First-principles data

Q: What does r2SCAN+D3 give for stannite copper zinc tin selenide?
A: The formation energy is -0.45 eV/atom.
In the lab, Cu2ZnSnSe4 (I-4) shows a formation enthalpy of -392 kJ/mol (calorimetry of direct synthesis from the elements).

Task: estimate the HSE06+D3 result for copper thiocyanate (Pbca).
Answer: lattice constant a 6.585 Å, lattice constant b 10.958 Å and lattice constant c 7.139 Å
Experiment gives it a = 6.662, b = 10.994, c = 7.224 Å (diffraction, on the paper's own axes).

Q: What does revTPSS give for löllingite-type ruthenium diarsenide?
A: The volume is 16.6 Å³/atom.
Experiment gives it a volume of 16.61 Å³/atom (diffraction).

Q: What does B3LYP give for delafossite copper(I) aluminate (R-3m)?
A: The formation energy is -2.38 eV/atom.